Within PET-OMat-S (machine-learned potential), ZrSnSe$_2$S$_2$ (space group Cmm2) (2/2 superlattice) is found to have an energy of formation of -0.75 eV per atom. HfZnCd (space group Imma) (1 + 1 superlattice) was studied in PBEsol, where its volume equals 18.0 Å³ per atom. the Ag-Sn compound AgSn (space group R$\bar{3}$m) was studied in PBE, where its density of states within about 0.4 eV of the Fermi level equals 0.317 states/eV per atom. A 2D slab of Al$_2$TeSe (two monolayers stacked with a 180° twist, selenium above tellurium) was studied in HSE06@PBE, where its computed band gap equals 1.99 eV. Zn$_2$TeS (space group Cm) was studied in Stillinger-Weber (force field), where its volume equals 24.2 Å³ per atom. AlSbO$_3$ (space group Pm$\bar{3}$m) was studied in r2SCAN, where its density equals 6.322 g/cm³, its mean distance to the nearest neighbour equals 2.017 Å, its lattice constant a equals 3.725 Å and its mean distance from Sb to its 12 nearest neighbours equals 2.634 Å. Within PBEsol, palladium (space group Fm$\bar{3}$m) is found to have a volume of 14.6 Å³ per atom. When it is measured, the volume is 14.71 Å³/atom (diffraction). InGa3As2SbP (space group Pm) (1 + 1 superlattice) was studied in PBE (remark: doubtful: it includes the strain energy of another functional's geometry), where its energy of formation equals -0.22 eV per atom. Within EAM (force field), L12 Ni$_3$Pt (space group Pm$\bar{3}$m) is found to have a volume of 11.4 Å³ per atom. AlBN$_2$ (space group P3m1) was studied in PBE, where its hole mass (harmonic mean over directions) equals 0.837 m_e. Within LDA, RbCl (space group Pm-3m) is found to have a shear modulus (Hill average) of 15.47 GPa, a Young's modulus (Hill average) of 38.94 GPa, an elastic constant C11 of 52.59 GPa, an elastic constant C12 of 14.07 GPa, an elastic constant C44 of 13.35 GPa and a Poisson's ratio (Hill average) of 0.259. As measured, RbCl (Fm-3m) has a shear modulus of 7.8 GPa. As measured, RbCl (NaCl structure, Fm-3m) has a Young's modulus of 19.73 GPa (polycrystal, 298 K, Voigt-Reuss-Hill average of single-crystal constants, from single-crystal elastic constants). As measured, RbCl (cubic, Fm-3m) has a Poisson's ratio of 0.29 (293 K, polycrystal average from single-crystal data). AlBNP (space group P3m1) was studied in RPBE, where its mean electron mass equals 0.28 electron masses. the scandium gallium aluminum oxide Sc$_2$GaAlO$_6$ (space group R3) was studied in SevenNet-0 (machine-learned potential), where its energy of formation equals -2.98 eV per atom. Within r²SCAN+SOC, the La-Sc compound La$_3$Sc (space group Imm2) is found to have a density of states within about 0.4 eV of the Fermi level of 1.582 states/eV per atom. rutile (titania) was studied in HSE06, where its computed band gap equals 3.32 eV. As measured, TiO2 (P42/mnm) has a band gap of 3.0 eV (rutile, direct). Within PBE, the Co-Ir compound CoIr (space group R$\bar{3}$m) (1/1 superlattice) (remark: not the ground state) is found to have a volume of 12.9 Å³ per atom.